First-principles data

BaPbSnO4 (Cmcm) by SevenNet-0 (machine-learned potential) → volume 16.4 Å³/atom
SrCaO2 (P4/mmm) by MACE-MPA-0 (machine-learned potential) → volume 15.9 Å³/atom
AgGa3As2Se2 (P-4m2), (110) biaxial strain, ε = -1.2% by SCAN → volume 23.5 Å³/atom
Y3Au2In (P4/mmm), +1% biaxial strain in the (100) plane by PBEsol → volume 23.6 Å³/atom
chalcopyrite magnesium silicon arsenide by PBEsol → volume 23.4 Å³/atom
Zn2Sn2SeTe3 (R3m) by r2SCAN → volume 26.3 Å³/atom
InGa2P2Sb (Cm) by PBEsol (remark: doubtful: it relaxed to a cell whose proportions differ from the given one's by over 8%) → volume 24.3 Å³/atom
Cd2HgZnSe3S (Pmm2), +2.4% biaxial strain in the (001) plane by PBEsol → volume 26.1 Å³/atom
Cu3N (P6322) by r2SCAN → volume 10.8 Å³/atom [experimental value: Cu3N (Pm-3m): volume 13.87 Å³/atom (diffraction)]
LiO (dilithium peroxide) (P4_2/mnm) by LDA → volume 9.4 Å³/atom [experimental value: LiO (P63/mmc): volume 8.37 Å³/atom (diffraction)]
SnCd4S2Te3 (R3m) by PBEsol → volume 31.4 Å³/atom
β-trisilicon tetranitride, [0001] axis strained uniaxially by -1% by SG4 → volume 10.3 Å³/atom [experimental value: unstrained Si3N4 (P63/m): volume 10.42 Å³/atom (diffraction)]
Cs2WO2S2 (C2/c), (001) biaxial strain, ε = -0.75% by PBEsol → volume 28.1 Å³/atom
2H-tungsten(IV) selenide, [0001] axis strained uniaxially by -2% by rev-vdW-DF2 → volume 20.2 Å³/atom [experimental value: unstrained WSe2 (P63/mmc): volume 20.15 Å³/atom (diffraction)]
SrTi2Ir3 (P4/mmm) by HSE06 → volume 17.2 Å³/atom
Ag2CdGeSe2S2 (C2) by PET-MAD-S 1.6+D3(BJ) (machine-learned potential) → volume 24.1 Å³/atom
AuGa (P-6m2) by PET-OMat-S (machine-learned potential) → volume 19.9 Å³/atom [experimental value: AuGa (Pnma): volume 17.14 Å³/atom (diffraction)]
Ta4NbWC3 (P3m1) by MACE-MPA-0 (machine-learned potential) → volume 13.6 Å³/atom
Ga4AlP4Sb (Imm2), -2% biaxial strain in the (001) plane by HSE06 → volume 21.4 Å³/atom
Ag2CdGeSe2Te2 (Fmm2) by PET-MAD-S 1.6 (machine-learned potential) → volume 29.3 Å³/atom
Co2PtNiAlSi (I2_12_12_1), (100) biaxial strain, ε = -0.5% by SG4 → volume 13.2 Å³/atom
Fr2CaH4 (I4/mmm) by r2SCAN → volume 24.2 Å³/atom
Ba2Au3Ga (Pmm2) by LDA → volume 26.4 Å³/atom
In2Al2As3Sb (R3m), [1-100] axis strained uniaxially by +3% by rev-vdW-DF2 → volume 28.5 Å³/atom
Ti2MoPd3Ge3 (Amm2) by r2SCAN → volume 15.4 Å³/atom
TiCuAl5 (P4/mmm) by PBEsol → volume 15.6 Å³/atom
TiMoSi2 (C2/m) by PBEsol → volume 14.2 Å³/atom
cubic aluminum monophosphide by GFN1-xTB (tight binding) → volume 21.5 Å³/atom
Mg3PtCu2 (P4/mmm) by r²SCAN+SOC → volume 15.3 Å³/atom
chalcopyrite silver gallium disulfide, (110) biaxial strain, ε = +3% by r2SCAN → volume 22.2 Å³/atom [experimental value: unstrained AgGaS2 (I-42d): volume 21.15 Å³/atom (diffraction)]
Cu2As (P4/nmm) by PBEsol → volume 13.7 Å³/atom [experimental value: volume 14.21 Å³/atom (diffraction)]
SnCdSeTe (Pmc2_1) by SCAN+rVV10 → volume 27.9 Å³/atom